PtZn₃ (space group Pmm2)
functional: DFT-PBEsol
volume: 13.9 A^3/atom

B₂Co₂FePt (space group Fmm2)
functional: DFT-HSE06
net magnetic moment μ: 1.02 μB per atom

KNa₂P (space group Fm-3m)
functional: DFT-PBEsol
volume: 23.0 A^3/atom

GaRuSr₂ (space group R3m), +1.5% biaxial strain parallel to (0001), zero out-of-plane strain
functional: PET-MAD-S 1.6 (machine-learned potential)
strain-induced change in total energy: 5.283 meV/atom
direction-averaged in-plane stress σip (positive for tension): 1.646 GPa

ordered Ga₀.₆Al₀.₄N (space group Imm2)
functional: GW (G₀W₀@r²SCAN)
calculated band gap Eg: 4.15 eV
experiment: Ga0.6Al0.4N (alloy, wurtzite, P63mc): band gap 4.22 eV (film, 295 K, optical transmission)

CHf₃N₃Ti (space group Amm2)
functional: DFT-PBEsol
electronic DOS in a window of about ±0.2 eV centered on the Fermi energy: 0.297 states/eV per atom

FI₂La (space group P6₃/mmc)
functional: PBEsol+D3
remark: without LO-TO splitting
highest optical phonon frequency at Γ: 298 cm^-1

AuCu₂Zr (space group Pmm2)
functional: DFT-PBEsol
polycrystalline Poisson's ratio ν (Hill average): 0.376
speed of sound (longitudinal, polycrystalline): 4.241 km s⁻¹
S-wave velocity of the polycrystalline material: 1.889 km s⁻¹
ΘD (elastic): 255.6 K

ordered CuIn₀.₅Al₀.₅Se₂ (space group I-4)
functional: PBEsol+D3
E_f: -0.50 eV per atom

CuGaGe (space group P4/nmm)
functional: DFT-r2SCAN
volume: 16.4 A^3/atom

Nb2Te (space group P4/nmm)
functional: rev-vdW-DF2
calculated band gap Eg: 0.00 eV

Ag₂BiCl₆Li (space group R3)
functional: DFT-PBEsol
calculated lowest direct band-gap energy E_dir: 2.820 eV